{"compound": "potassium bromate", "space_group": "#160", "method": "r2SCAN", "remark": "without LO-TO splitting", "highest Γ-point phonon frequency [cm-1]": 801}
{"compound": "Li3ScB2O6", "space_group": "#147", "method": "r2SCAN", "remark": "without LO-TO splitting", "highest Γ-point phonon frequency [cm-1]": 1236}
{"compound": "SnCs2GeBr6", "space_group": "#160", "method": "r²SCAN+rVV10", "remark": "without LO-TO splitting", "highest Γ-point phonon frequency [cm-1]": 181}
{"compound": "double perovskite UZnBa2O6", "method": "r2SCAN", "remark": "without LO-TO splitting", "highest Γ-point phonon frequency [cm-1]": 743, "experiment": "highest zone-centre phonon = 762 cm⁻¹ (powder, Raman)"}
{"compound": "NaAsS2", "space_group": "#15", "method": "r2SCAN", "remark": "without LO-TO splitting", "highest Γ-point phonon frequency [cm-1]": 372}
{"compound": "lead metaniobate", "space_group": "#15", "method": "r2SCAN", "remark": "without LO-TO splitting", "highest Γ-point phonon frequency [cm-1]": 886}
{"compound": "PdGeS3", "space_group": "C2/m", "method": "r²SCAN+rVV10", "remark": "without LO-TO splitting", "highest Γ-point phonon frequency [cm-1]": 429}
{"compound": "TlCa2SbTe4", "space_group": "Cmmm", "method": "r²SCAN+rVV10", "remark": "without LO-TO splitting", "highest Γ-point phonon frequency [cm-1]": 195}
{"compound": "CsGeF3", "space_group": "#11", "method": "r2SCAN", "remark": "without LO-TO splitting", "highest Γ-point phonon frequency [cm-1]": 564}
{"compound": "MoNbO5Cl", "space_group": "#6", "method": "r²SCAN+rVV10", "remark": "without LO-TO splitting", "highest Γ-point phonon frequency [cm-1]": 1028}
{"compound": "BaK2O2", "space_group": "#164", "method": "r²SCAN+rVV10", "remark": "without LO-TO splitting", "highest Γ-point phonon frequency [cm-1]": 347}
{"compound": "AlCa3N3", "space_group": "#14", "method": "r2SCAN", "remark": "without LO-TO splitting", "highest Γ-point phonon frequency [cm-1]": 705}
{"compound": "cesium selenocyanate", "space_group": "#99", "method": "r²SCAN+rVV10", "remark": "without LO-TO splitting", "highest Γ-point phonon frequency [cm-1]": 2069, "experiment": "CsSeCN (Pnma): highest zone-centre phonon = 2057 cm⁻¹ (powder, Raman)"}
{"compound": "Li4Na2Br3Cl3", "space_group": "#99", "method": "r2SCAN", "remark": "without LO-TO splitting", "highest Γ-point phonon frequency [cm-1]": 348}
{"compound": "Na7H2P3O12", "space_group": "#31", "method": "r2SCAN", "remark": "without LO-TO splitting", "highest Γ-point phonon frequency [cm-1]": 3257}
{"compound": "potassium lanthanum sulfide", "space_group": "#194", "method": "r²SCAN+rVV10", "remark": "without LO-TO splitting", "highest Γ-point phonon frequency [cm-1]": 277}
{"compound": "GeS", "space_group": "R3m", "method": "r2SCAN", "remark": "without LO-TO splitting", "highest Γ-point phonon frequency [cm-1]": 379}
{"compound": "Na3TiOF5", "space_group": "P21", "method": "r2SCAN", "remark": "without LO-TO splitting", "highest Γ-point phonon frequency [cm-1]": 897}
{"compound": "Ac2Zr3O9", "space_group": "Pmma", "method": "r2SCAN", "remark": "without LO-TO splitting", "highest Γ-point phonon frequency [cm-1]": 803}
{"compound": "Ca3PbF8", "space_group": "Pm-3m", "method": "HSE06", "remark": "without LO-TO splitting", "highest Γ-point phonon frequency [cm-1]": 394}
{"compound": "SrAlHO2", "space_group": "Ima2", "method": "r2SCAN", "remark": "without LO-TO splitting", "highest Γ-point phonon frequency [cm-1]": 1097}
{"compound": "low-temperature orthorhombic sodium cyanide", "space_group": "#59", "method": "HSE06", "remark": "without LO-TO splitting", "highest Γ-point phonon frequency [cm-1]": 2193}
{"compound": "AlGaPt2Nb2", "space_group": "#115", "method": "HSE06", "remark": "without LO-TO splitting", "highest Γ-point phonon frequency [cm-1]": 327}
{"compound": "Li5NaSb2", "space_group": "#123", "method": "r2SCAN", "remark": "without LO-TO splitting", "highest Γ-point phonon frequency [cm-1]": 379}